Simulation summary

C12H28O4P2S4 [P-1] was studied in r2SCAN+rVV10, where its volume per atom equals 10.0 A^3/atom.
Ce4 Ga2 O4 S5 [P1] was studied in r2SCAN, where its volume per atom equals 18.8 A^3/atom.
Within r2SCAN+U, F6 Ti1 U1 [Immm] is found to have a volume per atom of 19.9 A^3/atom.
Within r2SCAN, Au2 Sr1 Zn6 [P4/mmm] is found to have a volume per atom of 18.0 A^3/atom.
Within r2SCAN, Mn1 N1 Pa1 Se2 [P4/nmm] is found to have a volume per atom of 19.4 A^3/atom.
Ni5 P2 Y1 [Immm] was studied in r2SCAN, where its volume per atom equals 12.7 A^3/atom.
Within r2SCAN, O8 Rb1 Se2 Y1 [P-3m1] is found to have a volume per atom of 18.6 A^3/atom.
LiBeN2H5F4 [Pna21] was studied in r2SCAN, where its volume per atom equals 8.4 A^3/atom. Experiment gives it a volume of 8.61 Å³/atom (diffraction).